Computed values

1. orthorhombic Ga2SrBaH10 [Imm2]: r2SCAN volume 13.0 Å³/atom
2. hexagonal SnPt2 [P63/mmc]: PBEsol volume 16.8 Å³/atom
3. rhombohedral Zn4Hg3Te7 [R3m], biaxially strained by -1.5% in the (0001) plane: MACE-MPA-0 (machine-learned potential) volume 32.1 Å³/atom
4. Sr2Pt3LiBi4 [P-4m2]: PBEsol volume 25.2 Å³/atom
5. monoclinic LuInGe2O7 [C2/m]: BEEF-vdW volume 13.8 Å³/atom
6. tetragonal Co3Ti5 [P4/mmm], at a pressure of 3 GPa: PBEsol volume 13.2 Å³/atom
7. orthorhombic AlInNSb [Pmc21]: PET-OMAD-S (machine-learned potential) volume 20.3 Å³/atom
8. triclinic GaBrF [P-1]: rev-vdW-DF2 volume 21.7 Å³/atom
9. beta-Mo2N, under uniaxial strain of +0.8% in the [110] direction: PBEsol volume 11.8 Å³/atom [experiment: unstrained Mo2N (I41/amd): volume = 11.76 Å³/atom (diffraction)]
10. trigonal Mg6SeS2Te3 [P31m], biaxially strained by +0.5% in the (0001) plane: HSE06 volume 28.5 Å³/atom
11. rhombohedral SnIn2PbO6 [R-3], at a pressure of 3 GPa: HSE06 volume 15.3 Å³/atom
12. Mg5Zr3 [I4/mmm], -4.5% biaxial strain in the (001) plane: PBEsol volume 20.6 Å³/atom
13. B2 AlTi [Pm-3m]: HSE06 volume 15.8 Å³/atom
14. trigonal Al2GaP3 [P3m1]: r2SCAN volume 20.4 Å³/atom
15. perovskite TiLaO3 [Pnma], under uniaxial strain of +1.6% in the [001] direction: PBEsol volume 12.1 Å³/atom [experiment: unstrained TiLaO3 (Pnma): volume = 12.52 Å³/atom (diffraction)]
16. rhombohedral Ag3Pt2 [R-3m]: PBEsol volume 15.7 Å³/atom
17. TiNbAl6 [Cmme], at 8 GPa: r2SCAN volume 14.8 Å³/atom
18. RhPt2Cu4Ni [I4/mmm], -1.5% biaxial strain in the (001) plane: PET-OMat-S (machine-learned potential) volume 13.0 Å³/atom
19. cubic CuAu [Pm-3m], biaxially strained by -2.4% in the (001) plane: CHGNet 0.3.0 (machine-learned potential) volume 15.0 Å³/atom [experiment: unstrained CuAu (P4/mmm): volume = 14.39 Å³/atom (diffraction)]
20. trigonal Bi3Ga3Au4 [P3m1], biaxially strained by +0.5% in the (0001) plane: r2SCAN volume 23.6 Å³/atom
21. monoclinic Bi3Se2S2 [C2/m]: PET-OMat-S (machine-learned potential) volume 31.0 Å³/atom
22. triclinic C30H12O4 [P-1]: rVV10 volume 9.5 Å³/atom [experiment: volume = 9.88 Å³/atom (298 K, diffraction)]
23. triclinic C18H10O4 [P-1]: rVV10 volume 9.7 Å³/atom [experiment: volume = 10.14 Å³/atom (173 K, diffraction)]
24. NbCo3NiAg [R3m], at 6 GPa: r2SCAN volume 12.4 Å³/atom
25. BaMg2P2O8 [P-3], -3% biaxial strain in the (0001) plane: PBEsol volume 14.8 Å³/atom
26. orthorhombic CdV5C2 [Immm]: PBEsol volume 11.7 Å³/atom
27. Ca4Hf3RuO12 [P4/mmm]: PBEsol volume 13.0 Å³/atom
28. CdSnO2 [Pmm2], at 8 GPa: r²SCAN+D3(BJ) volume 14.8 Å³/atom
29. trigonal VInCaF6 [P312], under uniaxial strain of +1% in the [0001] direction: r2SCAN volume 17.7 Å³/atom
30. Co6In5Al [Cmmm]: r2SCAN volume 14.5 Å³/atom
31. tetragonal AlGaPd2Co2Re2 [P-4m2]: PBEsol volume 13.2 Å³/atom
32. Sr3In2Cu2O5Se2 [I4/mmm]: SevenNet-l3i5 (machine-learned potential) volume 17.3 Å³/atom